Computed values

Task: estimate the r2SCAN+D3(BJ)-ATM result for a (11-20) slab of rhombohedral ordered Ba2Si0.5Ge0.5 (R-3m) (11.1 Å slab).
Answer: ionization potential 2.34 eV

Q: What does HSE give for a Ba dopant on a Sr site in cubic perovskite SrSiO3 (1 in every 8 substituted)?
A: The calculated largest spacing between adjacent energy levels near the Fermi level is 4.648 eV and the calculated gap between the highest occupied and lowest unoccupied levels is 4.648 eV.

Task: estimate the r²SCAN result for a neutral In self-interstitial in monoclinic Ca5In2 (C2/c) (cell size N_atoms = 28).
Answer: maximum change in position of a host atom 2.163 Å

Q: What does HSE06+D3 give for SnPtS2Se2 (C2/m)?
A: The average volume per atom is 22.5 Å³/atom.

Q: What does r²SCAN give for monoclinic Ag3CdBi8S15 (Cm) (far configuration)?
A: The length of lattice vector a is 13.29 Å, the b-axis lattice constant is 12.05 Å, the lattice constant c is 16.49 Å and the minimum Cd–Cd separation is 5.725 Å.

Q: What does HSE03 give for a neutral Rh-on-Sn antisite in orthorhombic RhPtPdSn (Pmmm) (cell size N_atoms = 32)?
A: The electronic DOS in a window of about ±0.4 eV centered on the Fermi energy is 0.746 states/eV per atom.

Q: What does HISS give for a (11-20) slab of rhombohedral SrNi2Ge (R-3m) (8.2 Å slab)?
A: The electronic DOS in a window of about ±0.2 eV centered on the Fermi energy is 0.536 states/eV per atom.

Q: What does HSE give for a Rh dopant on a Fe site in CuAl2-type FeGe2 (1 in every 8 substituted)?
A: The electronic DOS in a window of about ±0.4 eV centered on the Fermi energy is 0.259 states/eV per atom, the DOS spin polarization near E_F is 3.95 %, the total spin moment m_s of the cell is 14.74 μB and the maximum site-projected spin moment is 2.602 μB.

Q: What does HSEsol give for a (1 1 0) slab of orthorhombic Ni3Sn2Sb (Cmcm) (17.7 Å slab)?
A: The electronic DOS in a window of about ±0.2 eV centered on the Fermi energy is 0.393 states/eV per atom.

Q: What does EV93 give for Ca4Bi2O (I4/mmm)?
A: The m_e* is 0.22 mₑ.

Q: What does HISS give for a (0 0 1) slab of orthorhombic Zn2ZrGe2 (Cmcm) (7.6 Å slab)?
A: The electronic DOS in a window of about ±0.2 eV centered on the Fermi energy is 0.313 states/eV per atom.

Task: estimate the LDA result for a neutral Sr-on-Ra antisite in trigonal RaSr2S3 (P-3m1) (24-site supercell, all Δμ = 0 relative to the elemental phases).
Answer: E_f -0.41 eV

Q: What does HSE give for orthorhombic WRu2Ni2 (Fmm2)?
A: The electronic DOS in a window of about ±0.4 eV centered on the Fermi energy is 0.828 states/eV per atom.

Q: What does DD-RSH-CAM give for a neutral O-site vacancy (site 3 of 4) in tetragonal Lu2Si2O7 (P41212) (cell size N_atoms = 44)?
A: The calculated largest spacing between adjacent energy levels near the Fermi level is 7.343 eV and the calculated gap between the highest occupied and lowest unoccupied levels is 7.343 eV.
Experiment gives undoped Lu2Si2O7 (C2/m) an optical gap of 7.15 eV (10 K, exciton peak in synchrotron VUV luminescence excitation).

Task: estimate the r²SCAN result for a (1 1 0) slab of tetragonal RhPtCu4 (P4/mmm) (5.7 Å slab).
Answer: avg. NN distance r_NN 2.490 Å, z_max − z_min of the slab's atomic positions 3.848 Å and closest atom–atom distance 2.423 Å

Task: estimate the GGA-PBEsol result for a Ta dopant on a Ge site in β-MoGe2 (1 in every 18 substituted).
Answer: substitution energy 1.38 eV

Q: What does GGA-PBEsol give for a neutral O-site vacancy in cubic Sr2MoAlO6 (Fm-3m) (cell size N_atoms = 40)?
A: The electronic DOS in a window of about ±0.4 eV centered on the Fermi energy is 0.339 states/eV per atom, the DOS spin polarization near E_F is 61.26 %, the total spin moment m_s of the cell is 5.946 μB and the maximum site-projected spin moment is 1.048 μB.

Q: What does GGA-PBEsol give for a neutral Ir vacancy in Ca3Ir2Ga (R-3c) (24-atom cell)?
A: The electronic DOS in a window of about ±0.4 eV centered on the Fermi energy is 0.541 states/eV per atom.

Task: estimate the r2SCANh result for orthorhombic SrCaZnPAs (Cmc21).
Answer: calculated largest spacing between adjacent energy levels near the Fermi level 1.589 eV and calculated gap between the highest occupied and lowest unoccupied levels 1.589 eV

Task: estimate the LDA result for tetragonal ZrNi2Si2 (I4/mmm).
Answer: electronic DOS in a window of about ±0.4 eV centered on the Fermi energy 0.612 states/eV per atom

Q: What does HSEsol give for a (100) film of SrAl2Te4 (≈12-Å-thick layer with the outermost Te substituted by Se, indices in the ordered crystal's lattice basis)?
A: The conduction band minimum below the vacuum level is 3.27 eV.

Task: estimate the MACE-MPA-0 (machine-learned potential) result for monoclinic LaCoBC (Cc).
Answer: B_0 145 GPa

Task: estimate the PET-OMat-S (machine-learned potential) result for a Br dopant on a Te site in rhombohedral Sc2AsTe (R-3m) (1 in every 7 substituted).
Answer: substitution energy 0.09 eV

Task: estimate the HSE result for Nb2TaMo3W3 (Cm).
Answer: calculated band gap 0.00 eV

Q: What does r²SCAN give for a neutral Si vacancy (4-fold site) in La2Ni4GeSi3 (P-4m2) (30-atom cell, from the pure elements)?
A: The E_f is 1.93 eV.

Q: What does GGA-PBEsol give for double perovskite Sr2InReO6?
A: The net magnetic moment μ is 0.20 Bohr magnetons per atom.

Q: What does r2SCANh give for cubic NaBaIrH6 (F-43m)?
A: The calculated largest spacing between adjacent energy levels near the Fermi level is 4.326 eV and the calculated gap between the highest occupied and lowest unoccupied levels is 4.326 eV.

Task: estimate the r²SCAN result for the (11-20) surface of Zr4C3P (R-3m) (8.4 Å film).
Answer: electron work function 3.69 eV

Q: What does HSE give for hexagonal BaGa (P63/mmc) (remark: doubtful)?
A: The average Fermi velocity is 3.821 10⁵ m/s.

Task: estimate the r²SCAN result for the (10-11) surface of BaBi2O6 (P-31m) (14.8 Å film).
Answer: ionization potential 6.93 eV

Task: estimate the r²SCAN result for monoclinic BaV2MoO8 (C2/m).
Answer: average volume per atom 16.0 Å³/atom

Task: estimate the EAM (force field) result for a (0001) slab of rhombohedral Ti3W4 (R-3m) (19.0 Å slab).
Answer: surface energy 3.50 J/m^2